Simulation summary

Ag2CdGeS4 [I-4], +1.5% biaxial strain in the (001) plane; DD-RSH-CAM; computed band gap 2.5 eV; vs experiment: unstrained Ag2CdGeS4 (Pna21): band gap = 2.32 eV (UV/vis/NIR diffuse reflectance)
Ir2TaTi [Pm]; r2SCAN meta-GGA; density of states within about 0.2 eV of the Fermi level 0.610 states/eV per atom; mean Fermi velocity 3.726 10⁵ m/s; Drude plasma energy (mean over directions) 4.235 eV; resistivity times mean free path, ρλ (mean over directions) 13.05 10⁻¹⁶ Ω m²
Ag2Br4Pb [C2/m]; DFT-LDA; mean electron effective mass 0.42 m_e
BiIn4P3 [P-43m]; HSE06 hybrid DFT; computed band gap 0.2 eV
AgAuNa2Se2 [P-6m2]; r2SCAN meta-GGA; lattice constant a 4.453 Å; lattice constant c 7.930 Å; density 6.204 g/cm³; mean distance to the nearest neighbour 2.795 Å
Cd3ZnSTe3 [R3m], +3% biaxial strain in the (11-20) plane; sX-LDA; computed smallest direct gap 0.493 eV
Al3Rh [Cmcm]; rMS-RPBEl; computed band gap 0.0 eV
KAg3TiSe4 [P-43m]; r2SCAN meta-GGA; volume 29 Å³/atom